Ta2NiBa3O9 [No. 164] by r2SCAN+U → V/N 13.6 Å^3/atom [observed: volume = 13.53 Å³/atom (diffraction)]
Pd2Mo [No. 194] by r²SCAN → bulk modulus B 210 GPa
LaBeGe [P63/mmc], (10-12) surface by r²SCAN (remark: on (10−12), C next to La, H to Be and La) → activation barrier Ea for dissociative adsorption of CH4(g) calculated with the r2SCAN functional 0.44 eV, r2SCAN E_act for CH4_ads dissociation 0.63 eV, ETS(CH4 dissociation, r²SCAN) 0.44 eV
Hf3Y4N8 [No. 213] by HSE → ΔEf -1.76 eV per atom
Zn2La2O5 [No. 62] by r²SCAN → V/N 13.9 Å^3/atom
Re5TaTi2N12 [No. 38] by r²SCAN → bulk modulus B 239 GPa
Be4Mg3SrSi8P16 [No. 81] by LAK → net magnetic moment μ 0.00 μB/atom
TaPb2S2 [No. 194] by vdW-DF3-opt2 → net magnetic moment μ 0.00 μB/atom